DFT results

Within r2SCAN, InAlGa6Sb8 [Pm] (close pair) is found to have a calculated widest gap near the Fermi level of 0.465 eV and a calculated gap between filled and empty levels of 0.465 eV.
In the lab, Al0.40Ga0.60As (alloy, F-43m) shows a band gap of 1.92 eV (film, 296 K, band-edge photoluminescence peak energy, composition by AES). Within r²SCANh, Ga3Al2As5 [Cm] is found to have a calculated widest gap near the Fermi level of 2.010 eV and a calculated gap between filled and empty levels of 2.010 eV.
Experimentally, undoped Ga2S3 (Cc) has a band gap of 2.8 eV. The point defect Ge_Ga (site 2 of 2) in alpha′-gallium(III) sulfide [Cc] (1/12 substitution) was studied in r²SCAN+rVV10 (remark: doubtful: a missing or small moment may come from starting with too little spin, or none), where its calculated widest gap near the Fermi level equals 1.076 eV and its calculated gap between filled and empty levels equals 0.000 eV.
Rb2PtH6 [Fm-3m] was studied in HSE06, where its calculated widest gap near the Fermi level equals 5.060 eV and its calculated gap between filled and empty levels equals 5.060 eV.
An ultrathin sheet of WMo2S6 was studied in HSE03, where its calculated widest gap near the Fermi level equals 1.918 eV and its calculated gap between filled and empty levels equals 1.918 eV.
As measured, undoped LaSF (P4/nmm) has an optical gap of 2.8 eV (at an unstated temperature). Within HSE06, the point defect Se_F in LaSF (lanthanum fluorosulfide) [P-6m2] (1/18 substitution) is found to have a calculated widest gap near the Fermi level of 1.384 eV, a net spin moment of the cell of 1 μB and a largest spin moment on one atom of 0.367 μB.
Within HISS, Sn3As2Se6 [P-3] is found to have a calculated widest gap near the Fermi level of 0.520 eV and a calculated gap between filled and empty levels of 0.520 eV.
K3ReH6 [Fm-3m] was studied in HSE06 (remark: doubtful), where its calculated widest gap near the Fermi level equals 1.475 eV.
Sn2Bi10Se9O12 [Cm] (large pair separation) was studied in HSE06, where its calculated widest gap near the Fermi level equals 1.093 eV and its calculated gap between filled and empty levels equals 1.093 eV.
SrHOI [P6_3mc] was studied in r2SCAN, where its calculated widest gap near the Fermi level equals 4.145 eV and its calculated gap between filled and empty levels equals 4.145 eV.
β-strontium orthosilicate was studied in PBEsol, where its calculated widest gap near the Fermi level equals 4.626 eV and its calculated gap between filled and empty levels equals 4.626 eV.
The point defect Si_Ge in Sr3HfGe2O9 [P-3m1] (1/6 substitution) was studied in r²SCAN+D3(BJ)-ATM, where its calculated widest gap near the Fermi level equals 3.450 eV and its calculated gap between filled and empty levels equals 3.450 eV.
Y6IrO12 [R-3] was studied in r²SCAN50 (remark: doubtful), where its calculated widest gap near the Fermi level equals 5.701 eV.
CdHg3Zn2S6 [Cm] was studied in HSE06, where its calculated widest gap near the Fermi level equals 1.394 eV and its calculated gap between filled and empty levels equals 1.394 eV.
Within AM05, Sr3Sn2O7 [Cmcm] is found to have a calculated widest gap near the Fermi level of 2.483 eV and a calculated gap between filled and empty levels of 2.483 eV.
Within SOGGA, the point defect Cl_S in Pb4SnSSe4 [R3m] (1/4 substitution) is found to have a calculated widest gap near the Fermi level of 0.244 eV and a calculated gap between filled and empty levels of 0.000 eV.